crystal; space group; method; cell volume per atom [A^3/atom]; measured
Sc4TaIr5; P4/mmm; r2SCAN; 16.6; -
K2BaPuF8; I-4m2; r2SCAN; 17.5; -
Ag2Au8Al; C2/m; r2SCAN; 17.2; -
La2Ir4GeSb3; P-4m2; r2SCAN; 21.0; -
Mo2NiIr; Pmm2; r2SCAN; 13.9; -
CsAuPuTe3; P21/m; r2SCAN+rVV10; 35.0; -
Sr2AlGe; P21/m; r2SCAN; 30.9; -
MnSeO3; P21/c; r2SCAN+U; 15.0; volume = 14.76 Å³/atom (293 K, diffraction)
La5Al2Sn5; C2/m; r2SCAN; 29.8; -
Ni2Pd5Cu; I4/mmm; r2SCAN; 13.8; -
La3RuAl3Sn2; P-62m; r2SCAN; 24.8; -
ScTa2Ru3; P4/mmm; r2SCAN; 15.9; -
AuCr2HS4; P-6m2; r2SCAN; 17.6; -
CsK2ZnH5; I4/mcm; r2SCAN; 19.2; -
NaLiWCl6; P-31c; r2SCAN+U; 23.8; -
Sr2MnGaO5; Ima2; r2SCAN+U; 13.3; volume = 13.46 Å³/atom (diffraction)